DFT results

When FeBiP (P2_1/c, monoclinic) is calculated with DFT-PBE, the atomic volume is 18.2 Å^3/atom.
When 4H-ZnS (P6_3mc, hexagonal) (-0.8% biaxial strain in the (0001) plane) is calculated with PET-MAD-S 1.6 (machine-learned potential), the atomic volume is 19.4 Å^3/atom. Experimentally, unstrained ZnS (4-layer polytype, P63mc) has a volume of 19.81 Å³/atom (diffraction).
We ran CHGNet 0.3.0 (machine-learned potential) on L10 NiFe (P4/mmm, tetragonal) (+1% biaxial strain in the (001) plane) and found that its atomic volume is 11.3 Å^3/atom. When unstrained NiFe (P4/mmm) is measured, the volume is 11.49 Å³/atom (diffraction).
When MnSe (Cmc2_1, orthorhombic) (-2% uniaxial strain along [010]) is calculated with DFT-PBEsol, the atomic volume is 22.9 Å^3/atom. In the lab, unstrained MnSe (P63mc) shows a volume of 24.70 Å³/atom (diffraction).
When RbCuTaN2 (P-4m2, tetragonal) (on the lattice of RbCuVN2) is calculated with vdW-DF-cx, the DOS within ~0.2 eV of EF is 0.493 states/eV per atom.
When ordered In0.5Al0.5Sb (Cm, monoclinic) is calculated with DFT-PBEsol, the me* is 0.04 m0.
When BaHfGe2Cl (Cc, monoclinic) (+2.4% uniaxial strain along [100]) is calculated with DFT (r2SCAN), the theoretical energy band gap is 0.00 eV.
We ran vdW-DF-C09 on CuCo2Ni (Pmm2, orthorhombic) and found that its atomic volume is 10.7 Å^3/atom.
When CdSe (P6_3mc, hexagonal) (on the lattice of CdS) is calculated with DFT-PBEsol (remark: doubtful), the average high-frequency dielectric constant is 7.513 and the static refractive index n(0) averaged over directions is 2.741. As measured, unstrained CdSe (P63mc) has an electronic permittivity of 5.8 (optical dielectric constant) and a refractive index of 2.6 (300 K, near band gap, long-wavelength side).
We ran CHGNet 0.3.0 (machine-learned potential) on Mo6SbS8 (R-3, rhombohedral) and found that its atomic volume is 18.9 Å^3/atom.
When Li3YBr6 (Fm-3m, cubic) is calculated with HSE06@PBE, the theoretical energy band gap is 3.99 eV.
When Pb2MoO5 (C2/m) (-1% uniaxial strain along [010]) is calculated with PET-OMat-S (machine-learned potential), the energy relative to the unstrained structure is 0.309 meV atom⁻¹ and the longitudinal stress in uniaxial tension (+) or compression (−) is -0.532 GPa.
When tetragonal PbTiO3 (P4mm) (+0.8% uniaxial strain along [110]) is calculated with DFT-PBE, the theoretical energy band gap is 1.72 eV.
We ran DFT (LDA) on C2Si3 (C2/m, monoclinic) and found that its DOS within ~0.2 eV of EF is 0.123 states/eV per atom.
When Ba4SnZr5O15 (Cmmm, orthorhombic) is calculated with DFT-PBE, the density is 6.043 g/cc, the mean distance to the closest neighbouring atom is 2.278 Å, the cell length a is 5.964 Å, the b lattice parameter is 29.80 Å, the c-axis length is 4.219 Å and the average Sn-site bond length (12 nearest neighbors) is 2.976 Å.
When V2PtNiSi2 (R3m) is calculated with DFT (LDA), the net magnetic moment μ is 0.31 μ_B/atom.
When RhAl3 (P4/mmm, tetragonal) is calculated with PET-OMat-S (machine-learned potential), the formation energy from the elements is -0.49 eV per atom.
When L10 FePt (P4/mmm) is calculated with PET-OMat-S (machine-learned potential), the frequency of the lowest Γ-point optical mode (negative values denote imaginary frequencies) is 155.2 1/cm.
We ran DFT-PBEsol on a nanosheet of ZrTe2 (+3% biaxial strain in its plane) (remark: without LO-TO splitting) and found that its highest-frequency Γ mode without LO–TO splitting is 202 1/cm.
We ran rev-vdW-DF2 on InB2N3 (P6_3/mcm, hexagonal) and found that its me* is 0.87 m0.
When ordered AlP0.25As0.75 (Pmm2, orthorhombic) (on the lattice of Ga4PAs3) is calculated with DFT-PBEsol, the Debye temperature from elastic constants is 409.5 K.
When GeO2 (I4_1/amd, tetragonal) is calculated with GW (G0W0@PBEsol), the theoretical energy band gap is 4.58 eV. As measured, GeO2 (rutile, P42/mnm) has a band gap of 4.68 eV.
When Ge2Sc2Te5 (P-3m1, trigonal) (-1.2% biaxial strain in the (0001) plane) is calculated with DFT-PBE, the theoretical energy band gap is 0.61 eV.
When VGe2Sb (P3m1, trigonal) (at 2 GPa) is calculated with optB88-vdW, the DOS within ~0.4 eV of EF is 0.659 states/eV per atom.